[MACE-MPA-0 (machine-learned potential)] Hg₅S₄Te in I4̄m2: volume = 29.0 Å³/atom
[PET-OMat-S (machine-learned potential)] MoTiLi₂O₆ in Pmm2: volume = 12.4 Å³/atom
[PET-MAD-S 1.6 (machine-learned potential)] Ga₃In₂Sb₅ in R3m: volume = 31.4 Å³/atom
[MACE-MPA-0 (machine-learned potential)] CoIrSi₂ in P2₁: volume = 12.1 Å³/atom
[PBE+D3(BJ)] SbVS₄ in P6̄m2: volume = 19.2 Å³/atom
[MACE-MPA-0 (machine-learned potential)] NbTaLiAgO₆ in R3, -1% uniaxial deformation along [0001]: volume = 12.0 Å³/atom
[PBE+U] CrZn₃Ni₃O₈ in C2/m: volume = 10.3 Å³/atom
[PBEsol] Pb2TiHfO6 in P4/mmm, at 8 GPa: volume = 12.6 Å³/atom
[LDA] Ba2ZrTiO6 in Fm-3m, at 10 GPa: volume = 12.6 Å³/atom
[PBEsol] hexagonal Ni2In in P63/mmc: volume = 13.5 Å³/atom [experiment: volume = 13.56 Å³/atom (diffraction)]
[PBE] Ti₂TaC₃ in Immm: volume = 10.6 Å³/atom
[PET-OMat-S (machine-learned potential)] La2ScFeO6 in R-3, at 10 GPa: volume = 11.8 Å³/atom
[r²SCAN+SOC] rock-salt AlN: volume = 8.2 Å³/atom [experiment: AlN (P63mc): volume = 10.43 Å³/atom (diffraction)]
[PBEsol] Al₃P₂As in I4̄m2: volume = 21.3 Å³/atom
[r2SCAN] Ta₃Ge₄Si₂ in C2: volume = 15.5 Å³/atom
[MACE-MPA-0+D3(BJ) (machine-learned potential)] RbCs₂I₃ in I4/mmm, -1.5% uniaxial deformation along [001]: volume = 52.6 Å³/atom
[PBEsol] D022 Pd₃Nb: volume = 15.0 Å³/atom [experiment: volume = 15.01 Å³/atom (diffraction)]
[GFN1-xTB (tight binding)] SiGe in R3: volume = 21.1 Å³/atom
[MACE-MPA-0 (machine-learned potential)] Al₅In₂AsSb₄P₂ in Cm, +1% uniaxial deformation along [100]: volume = 27.4 Å³/atom
[PET-OMat-S (machine-learned potential)] PbCl2-type CaF₂, -1% uniaxial deformation along [010]: volume = 12.9 Å³/atom [experiment: unstrained CaF2 (Fm-3m): volume = 13.59 Å³/atom (diffraction)]
[PET-OMat-S (machine-learned potential)] AuCu2Sn in P-6m2: volume = 18.1 Å³/atom
[MACE-MPA-0 (machine-learned potential)] Ta3Sb2 in R-3m: volume = 20.6 Å³/atom
[PBEsol] Ge₅SiN₈ in I4̄: volume = 11.0 Å³/atom
[GFN1-xTB (tight binding)] Al₈P₇As in R3: volume = 19.8 Å³/atom
[r2SCAN] Mg10TlIn in C2: volume = 22.5 Å³/atom
[EAM (force field)] Pd₅CoFe₂ in P4/mmm: volume = 13.7 Å³/atom
[LDA] cubic perovskite TiSrO₃, relaxed from Pmmm: volume = 11.5 Å³/atom [experiment: volume = 11.91 Å³/atom (diffraction)]
[PBEsol] isoferroplatinum (Pt₃Fe) (remark: not the ground state): volume = 14.4 Å³/atom [experiment: volume = 14.42 Å³/atom (diffraction)]
[PBEsol] InGa₂N₃ in P3̄m1: volume = 10.4 Å³/atom
[PBEsol] Mo₂N in R3̄m: volume = 11.7 Å³/atom [experiment: Mo2N (I41/amd): volume = 11.76 Å³/atom (diffraction)]
[PBE] Nb₂TaC₃ in P6̄m2: volume = 11.7 Å³/atom
[PBEsol] MgCd4S5 in I-4m2: volume = 24.3 Å³/atom